PBE+D3(BJ) predicts that substitutional Se on the I site (Se_I) in ordered Cd0.5Hg0.5BrI (space group P-4m2) (site fraction 1/8) has a substitution energy of 1.89 eV.

r²SCAN predicts that Ir2YSi2 (space group I4/mmm) has a lattice constant a of 4.064 Å and a lattice constant c of 9.926 Å. As measured, it has a = 4.048 Å (ThCr2Si2-type (low-temperature polymorph), 300 K, powder XRD).

PBE predicts that W2TaCN2 (space group Cm) has a formation energy of -0.52 eV/atom.

PBE predicts that substitutional Cl on the O site (Cl_O) (site 2 of 3) in ordered Ta0.25Nb0.75O2 (space group Cmmm) (site fraction 1/16) has a lattice constant a of 6.820 Å, a lattice constant b of 7.239 Å, a lattice constant c of 6.063 Å, a mean distance from the doped site to its 3 nearest neighbours of 2.518 Å and a change in volume per atom of 3.911 %.

HSE06@PBE gives pyrite-type PtP2 a calculated smallest direct gap of 2.123 eV.

r²SCAN gives substitutional S on the N site (S_N) (site 4 of 6) in Al3GaIn2N6 (space group P3m1) (site fraction 1/18) a lattice constant a of 3.286 Å, a lattice constant c of 16.30 Å, a mean distance from the doped site to its 4 nearest neighbours of 2.306 Å and a change in volume per atom of 3.931 %.

HSEsol gives a (11-20)-oriented ordered HgSe0.5Te0.5 surface (space group R3m) (thickness t = 6.7 Å) an ionization energy of 5.58 eV.

PBE predicts that the (100) surface of WGeSi (space group Cmmm) (7.0 Å film) has a surface energy of 1.88 J/m2.

PET-OMat-S (machine-learned potential) predicts that Cr23C6-type Ni23B6 has a formation energy of -0.19 eV/atom.

r²SCAN predicts that a (110)-oriented zinc-blende MgSe surface (thickness t = 12.6 Å) has a surface energy of 0.54 J/m2.

PET-OMat-S (machine-learned potential) predicts that GaCo3Fe2 (space group P4/mmm) has a shear modulus (Hill average) of 78.80 GPa, a Young's modulus (Hill average) of 205.5 GPa, an elastic constant C11 of 229.0 GPa, an elastic constant C12 of 142.7 GPa, an elastic constant C13 of 148.4 GPa and an elastic constant C33 of 232.8 GPa.

r2SCAN+D3(BJ) predicts that an isolated sheet of LuOBiS2 (space group P4/nmm) (2-layer stack) has an electron affinity of 4.13 eV.

PBE+D3(BJ) gives an isolated sheet of MoTaS4 (space group Cm) (layer number N = 1) a formation energy of -0.98 eV/atom.

r²SCAN gives zinc-blende GaP (space group F-43m) a volume of 20.2 Å³/atom. As measured, GaP (F-43m) has a volume of 20.24 Å³/atom (diffraction).

r2SCAN+rVV10 gives a sheet of Bi2Te3 (space group R-3m) (2 layers) an electron affinity of 4.41 eV. Measurements on Bi2Te3 (R-3m) find an electron affinity of 5.2 eV.

SevenNet-l3i5 (machine-learned potential) gives Hf5N5SO (space group Cm) a bulk modulus of 163 GPa.